{"compound": "Gd2Co2Pb", "space_group": "P4/mbm", "method": "PBE+U", "volume [Å³/atom]": 21.4}
{"compound": "Sn3Ge5", "space_group": "P-43m", "method": "PET-OMat-S (machine-learned potential)", "volume [Å³/atom]": 28.5}
{"compound": "C16 Zr2Ni", "space_group": "I4/mcm", "method": "PET-MAD-S 1.6 (machine-learned potential)", "volume [Å³/atom]": 18.6, "lab value": "volume 18.47 Å³/atom (diffraction)"}
{"compound": "calcite-type VBO3", "space_group": "R-3c", "method": "AM05", "volume [Å³/atom]": 8.8, "lab value": "volume 8.64 Å³/atom (diffraction)"}
{"compound": "Fe4Pt3Pd", "space_group": "Cmmm", "method": "EAM (force field)", "volume [Å³/atom]": 12.9}
{"compound": "Cd2SeTe", "space_group": "R3m", "method": "PET-MAD-S 1.6+D3(BJ) (machine-learned potential)", "volume [Å³/atom]": 31.4}
{"compound": "MoSiC₂", "space_group": "R3m", "system": "+1.2% biaxial strain parallel to (101̄0)", "method": "PET-MAD-S 1.6 (machine-learned potential)", "volume [Å³/atom]": 11.7}
{"compound": "zinc blende BeSe", "system": "under uniaxial strain of +1% in the [110] direction", "method": "GFN1-xTB (tight binding)", "volume [Å³/atom]": 17.1}